First-principles data

LuWN3 (No. 40) / r²SCAN (remark: doubtful) / harmonic average of the effective mass of holes over crystal directions 0.809 m_0
Ga2O3 (Pbcn), +1% biaxial strain in the (100) plane / PBEsol / atomic volume 9.5 Å^3/atom [experiment: unstrained Ga2O3 (C2/m): volume = 10.44 Å³/atom (273 K, diffraction)]
Cd2Ge2AsP3 (No. 5), -2% uniaxial strain along [100] / r2SCAN+rVV10 / E(ε) − E(0) 2.183 meV atom⁻¹ / σ_uniaxial (tensile > 0) -1.499 GPa
LaYW2N6 (Amm2) / r²SCAN / electron effective mass m* 0.80 m_0
TaTiSi2As2 (P4mm) / PET-OMAD-S (machine-learned potential) / bulk modulus B 143 GPa
Cs2AuBr (No. 123), on the lattice of Cs2AuCl / PBEsol / frequency of the lowest Γ-point optical mode (negative values denote imaginary frequencies) 49.34 cm⁻¹
ordered Cd0.5Zn0.5S (No. 160) / HSE06 (remark: without LO-TO splitting) / top zone-centre optical mode 334 cm⁻¹
SrMgAl4 (No. 191), -1% uniaxial strain along [11-20] / rVV10 / near-Fermi-level density of states (DOS, window half-width ≈ 0.2 eV) 0.511 states/eV per atom